Simulation summary

At the DFT (PBE) level, the (100) surface of ordered Hf₀.₅Zr₀.₅As₂ [No. 31] (t_film = 7.3 Å) shows an electron work function of 4.4 eV.

At the DFT (PBE) level, the (10-10) surface of Li2RhPtGa4 [R-3m] (5.0 Å film) shows an electron work function of 3.9 eV.

According to DFT (PBEsol), the (110) surface of TiTaRu₂ [No. 123] (t_film = 4.3 Å) has an electron work function of 4.5 eV.

According to RPBE, the (11-20) surface of SiC₂ (silicon dicarbide) [No. 164] (t_film = 7.3 Å) has an electron work function of 4.8 eV.

According to DFT (PBEsol), the (100) surface of TiVO₄ [No. 65] (t_film = 9.7 Å) has an electron work function of 5.9 eV.

At the DFT (PBEsol) level, the (110) surface of InTe (indium(II) telluride) [No. 225] (t_film = 8.7 Å) shows an electron work function of 4.5 eV.

At the DFT (PBEsol) level, a slab cut parallel to the (100) plane of RuCo₂ (film thickness ca. 9 Å, Miller–Bravais indices {10-12} in the hexagonal parent, Rh substitution at the outermost Co positions) shows an electron work function of 4.8 eV.

At the r2SCAN meta-GGA level, the (110) surface of CdSe [Fm-3m] (6.0 Å film) shows an electron work function of 5.0 eV.

At the DFT (PBE) level, the (010) surface of HfZrWN₃ [No. 44] (t_film = 8.9 Å) shows an electron work function of 2.6 eV.

According to DFT-LDA, titanium-site indium in a sheet of TiS₂ (titanium disulphide) (1 out of 12) has an electron work function of 6.2 eV.

At the DFT (PBE) level, the (11-20) surface of Si₂CGe [No. 160] (t_film = 10.0 Å) shows an electron work function of 4.4 eV.

In experiments on NbN (phase not stated), the work function is 3.92 eV. According to DFT (PBE), the (10-10) surface of delta′-NbN [P63/mmc] (10.3 Å film) has an electron work function of 3.7 eV.

According to r2SCAN+rVV10, a slab cut parallel to the (10-10) plane of CrTe (chromium(II) telluride) (thickness ≈ 10 Å, S substituted for the outermost Te) has an electron work function of 4.7 eV.

According to WC, the (110) surface of LiCdPtSn [F-43m] (4.6 Å film) has an electron work function of 4.2 eV.

At the DFT-LDA level, the (001) surface of CoNiSi4 [C2/m] (6.4 Å film) shows an electron work function of 5.1 eV.

According to DFT (PBEsol), a slab cut parallel to the (100) plane of Ni₂Ag₃ (thickness ≈ 8 Å, Mg substituted for the outermost Ag) has an electron work function of 3.8 eV.

At the WC level, the (010) surface of HfTaNbC₃ [No. 44] (t_film = 11.2 Å) shows an electron work function of 3.4 eV.

According to DFT (PBE), the (010) surface of Ag₂CuSn [No. 11] (t_film = 4.6 Å) has an electron work function of 4.4 eV.

At the RPBE level, substitutional silicon in a sheet of C (carbon) (with 1.85% silicon) (remark: doubtful) shows an electron work function of 4.1 eV.

According to RPBE, the (110) surface of SrHg [No. 221] (t_film = 8.5 Å) has an electron work function of 1.0 eV.

At the r2SCAN+rVV10 level, the (010) surface of MnP-type cobalt monoarsenide (t_film = 3.5 Å) (remark: doubtful) shows an electron work function of 5.1 eV.

According to DFT (PBEsol), the (100) surface of CeCu₂SiGe [No. 107] (t_film = 4.1 Å) has an electron work function of 4.0 eV.

According to DFT-LDA, the (11-20) surface of CoFe [No. 187] (t_film = 4.9 Å) (remark: doubtful) has an electron work function of 4.3 eV.

According to DFT-LDA, the (11-20) surface of SiTiN₂ [No. 166] (t_film = 5.6 Å) has an electron work function of 4.4 eV.

Measurements on In (I4/mmm) find a work function of 4.12 eV. According to DFT (PBE), the (001) surface of face-centered tetragonal indium metal (t_film = 10.8 Å) has an electron work function of 4.0 eV.

According to PBEsol+D3(BJ), the (100) surface of LiCu₃ [No. 139] (t_film = 9.1 Å) has an electron work function of 3.9 eV.

According to r2SCAN meta-GGA, a 2D form of ZrSnS₂TeSe (remark: doubtful) has an electron work function of 5.6 eV.

At the DFT-LDA level, the (11-20) surface of HfNbCN [No. 160] (t_film = 9.4 Å) shows an electron work function of 3.6 eV.

According to DFT (PBE), the (10-10) surface of TaMoN2 [P-3m1] (7.4 Å film) has an electron work function of 4.4 eV.

At the DFT (PBE) level, the (010) surface of HfZr2TiN2 [Amm2] (11.5 Å film) shows an electron work function of 3.4 eV.

According to r2SCAN meta-GGA, the (010) surface of Hf₂TiMoC₄ [No. 12] (t_film = 6.3 Å) has an electron work function of 3.6 eV.

At the WC level, the (010) surface of ordered Sr₀.₅Ca₀.₅Ni₂As₂ [No. 12] (t_film = 4.1 Å) shows an electron work function of 3.7 eV.